Calculated properties

| compound | symmetry | system | method | volume [A^3/atom] | measured |
|---|---|---|---|---|---|
| Zn3SnHg2S6 | P1 | - | HSE | 24 | - |
| B2 RhHf | - | - | r²SCAN | 17 | volume = 16.80 Å³/atom (diffraction) |
| chalcopyrite silver aluminum sulfide | - | - | HSE | 21 | volume = 20.80 Å³/atom (diffraction) |
| Si9C7 | P3m1 | at 8 GPa | r²SCAN+rVV10 | 11 | - |
| wurtzite ZnS | P63mc | -1.5% biaxial strain in the (11-20) plane | CHGNet 0.3.0 (machine-learned potential) | 20 | unstrained ZnS (P63mc): volume = 19.81 Å³/atom (diffraction) |
| In2GaAlN4 | Amm2 | -0.5% uniaxial strain along [100] | r²SCAN | 13 | - |
| KMoOsO6 | P-31c | - | CHGNet 0.3.0 (machine-learned potential) | 16 | - |
| Kr | Fm-3m | - | LDA | 38 | - |